guyanaite (CrO(OH)) (Pmn21): theory against experiment

### Thermal expansion at 300 K
| source | value | notes |
|---|---|---|
| a learned potential, quasi-harmonic to first order, on a structure that the potential relaxed and DFT didn't | 5.8 10⁻⁶/K | calculated |
| expt. | 11 10⁻⁶/K | 300 to 700 K, synchrotron X-ray diffraction |

### Volume
| source | value | notes |
|---|---|---|
| r²SCAN | 7.78 Å³/atom | calculated |
| PBE | 7.92 Å³/atom | calculated |
| r2SCAN+rVV10 | 7.71 Å³/atom | calculated |
| PBEsol | 7.55 Å³/atom | calculated |
| r2SCAN+U | 7.82 Å³/atom | calculated |
| r2SCAN+U+rVV10 | 7.75 Å³/atom | calculated |
| HSE06 | 7.77 Å³/atom | calculated |
| expt. | 7.82 Å³/atom | diffraction |
| expt. | 7.70 Å³/atom | diffraction |
| expt. | 7.82 Å³/atom | diffraction |

### Bulk modulus
| source | value | notes |
|---|---|---|
| PBE | 162 GPa | calculated |
| r²SCAN | 182 GPa | calculated |
| r2SCAN+U | 182 GPa | calculated |
| expt. | 191 GPa | 300 K, synchrotron X-ray diffraction to 6.2 GPa |